Computed values

Q: What does PET-OMAD-S (machine-learned potential) give for a sheet of InI (+1% in-plane uniaxial strain perpendicular to the shortest lattice vector)?
A: The ΔE vs. the undeformed cell is 0.094 meV/atom and the uniaxial stress as force per unit width (positive for tension) is 0.052 N/m.

Q: What does DFT (PBE) give for PbBi2SnO6 in P4/mmm?
A: The mass density is 8.401 g/cc, the mean nearest-neighbour distance is 2.359 Å, the lattice parameter a is 4.362 Å, the lattice constant c is 8.724 Å and the average nearest-neighbor distance at the 6-coordinate Bi site is 2.181 Å.

Task: estimate the DFT (PBE) result for Nd2Co4Ni3C3 in P6/mmm, #191.
Answer: formation energy from the elements 0.04 eV/atom

Q: What does rigid-ion Morse (force field) give for Zr2GeSiO8 in I-4 (+1.2% uniaxial strain along [110])?
A: The ΔE vs. the undeformed cell is 1.639 meV/atom and the uniaxial tensile stress (negative in compression) is 4.246 GPa.

Task: estimate the DFT (PBE) result for Zr4TiN5 in R-3m, #166 (ε_biax = +1% in the (0001) plane).
Answer: DOS near E_F (about ±0.2 eV) 0.352 states/eV per atom

Task: estimate the SevenNet-l3i5 (machine-learned potential) result for VSi2C3 in P3m1, #156.
Answer: volume per atom 10.8 A^3/atom

Task: estimate the DFT-LDA result for InGaP2 in P3m1, #156 (ε_biax = -4.5% in the (0001) plane).
Answer: calculated band gap E_g 0.47 eV
Measurements on InGaP2 (phase not stated) find a band gap of 1.83 eV (p-type layer in tandem cell).

Task: estimate the DFT (PBEsol) result for RbV2O5 in Pmmn, #59.
Answer: formation energy from the elements -2.43 eV/atom

Task: estimate the PET-OMat-S (machine-learned potential) result for YbNiSb in F-43m, #216.
Answer: volume per atom 20.6 A^3/atom
When YbNiSb (F-43m) is measured, the volume is 20.23 Å³/atom (diffraction).

Q: What does SevenNet-l3i5 (machine-learned potential) give for Nb in Fm-3m, #225?
A: The energy relative to the body-centred cubic (bcc) structure is 106.2 meV/atom.

Task: estimate the GFN1-xTB (tight binding) result for Bi3Te2Se in P3m1, #156 (ε_biax = -2.4% in the (0001) plane).
Answer: ΔE vs. the undeformed cell 6.164 meV/atom and average of the two in-plane principal stresses (tension taken as positive) -1.384 GPa

Task: estimate the optB88-vdW result for ZrHfC2 in Pmmn, #59.
Answer: DOS near E_F (about ±0.2 eV) 0.141 states/eV per atom